tetragonal SrHfO3 (I4/mcm) by r2SCAN meta-GGA => average volume per atom 13.7 A^3/atom
Cs2SnBr2I4 (Imm2), (110)-oriented surface, 20.6-Å-thick slab by HSE06@PBE => conduction band minimum below the vacuum level 5.02 eV
vacancy-ordered double perovskite Rb2SnCl6 (Fm-3m), neutral Cl-on-Sn antisite, 36-atom cell by GGA-PBEsol => calculated widest DOS gap near the Fermi level E_F 0.770 eV, calculated HOMO-LUMO energy gap ΔE_HL 0.487 eV [expt.: undoped Rb2SnCl6 (Fm-3m): optical gap = 4.42 eV (powder, diffuse reflectance)]
cubic Laves phase HfW2, point defect Re_W, 1 in every 16 substituted by MACE-MPA-0 (machine-learned potential) => energy of substitution -0.41 eV
GeSi3 (R3m) by GGA-PBEsol => calculated electronic band gap 0.42 eV
ScGaN2 (scandium gallium nitride) (P3m1), (11-20)-oriented surface, 8.4-Å-thick slab by r2SCAN meta-GGA => valence band maximum below the vacuum level 4.47 eV
Ba4ZrSnHf2O12 (I4/mmm) by GGA-PBE => average volume per atom 14.9 A^3/atom
BaSrHfTiO6 (F-43m), neutral point defect V_Ba, 40-atom cell, μ_i = μ_i(pure element) by GGA-PBE => defect formation enthalpy ΔH_f 8.14 eV
TaMo2SnSe8 (tantalum molybdenum tin selenide) (P-6m2) by DFT-LDA => formation energy per atom -0.53 eV/atom
WSn3S8 (tungsten tin sulfide) (R-3m), neutral point defect H_i, periodic cell with 24 atoms by GGA-PBE => density of states within about 0.4 eV of the Fermi energy 0.236 states/eV per atom
BaTaS3 (barium tantalum sulfide) (P63/mmc), (10-10)-oriented surface, 12.0-Å-thick slab by GGA-PBE (remark: doubtful) => density of states within about 0.2 eV of the Fermi energy 0.275 states/eV per atom
GaAl2P2As (Imm2), neutral point defect O_i, 30-atom cell, μ_i = μ_i(pure element) by MACE-MPA-0 (machine-learned potential) => defect formation enthalpy ΔH_f -2.13 eV
scheelite-type AgO4I by SevenNet-0 (machine-learned potential) => average volume per atom 15.2 A^3/atom [expt.: volume = 14.51 Å³/atom (diffraction)]
Ge2BiSbTe2Se3 (Cm) by r2SCAN meta-GGA (remark: doubtful: it includes the strain energy of another functional's geometry) => formation energy per atom -0.15 eV/atom
thenardite (Na2SO4) (Fddd), (001) surface, 6.2 Å film by HSE06@PBE => calculated min. direct gap 6.497 eV
In2PN (P-4m2), point defect Sn_In, 1 in every 16 substituted by GGA-PBE => lattice parameter along the a axis 3.896 Å, unit-cell parameter c 5.504 Å, ⟨d_NN⟩ (dopant site, 4-fold coordination) 2.346 Å, lattice volume change on a per-atom basis 0.243 %
Ti3VSi2C2 (P3m1), neutral point defect Vac_C (next to 3 Ti and 3 V), 32-atom cell, μ_i = μ_i(pure element) by GGA-PBEsol (remark: doubtful) => defect formation enthalpy ΔH_f 2.56 eV
Ga3AlN4 (gallium aluminum nitride) (P3m1), point defect As_N (site 3 of 4), 1 in every 16 substituted by GGA-PBE => lattice parameter along the a axis 3.248 Å, unit-cell parameter c 10.57 Å, ⟨d_NN⟩ (dopant site, 4-fold coordination) 2.253 Å, lattice volume change on a per-atom basis 5.170 %
Fe3Sn intermetallic (P63/mmc), (0001)-oriented surface, 4.3-Å-thick slab by GGA-PBEsol => density of states within about 0.2 eV of the Fermi energy 1.116 states/eV per atom, near-E_F spin polarization -68.67 %, largest on-site spin moment 2.433 μ_B
GaBPAs (P3m1), neutral point defect As_B, 36-atom cell, μ_i = μ_i(pure element) by GGA-PBEsol => defect formation enthalpy ΔH_f 0.69 eV
HfTiSi4 (hafnium titanium silicide) (Amm2), (010)-oriented surface, 3.6-Å-thick slab by GGA-PBE => density of states within about 0.2 eV of the Fermi energy 0.925 states/eV per atom
3C-AlN by GGA-PBEsol => incompressibility 202 GPa [expt.: AlN (wurtzite, P63mc): bulk modulus = 211 GPa]
chalcopyrite CdSnP2 by GGA-PBEsol => average volume per atom 25.1 A^3/atom
scheelite-type ZrSiO4, neutral point defect Si_Zr, 24-atom cell, μ_i = μ_i(pure element) by LAK (remark: doubtful: it includes the strain energy of another functional's geometry) => defect formation enthalpy ΔH_f 7.04 eV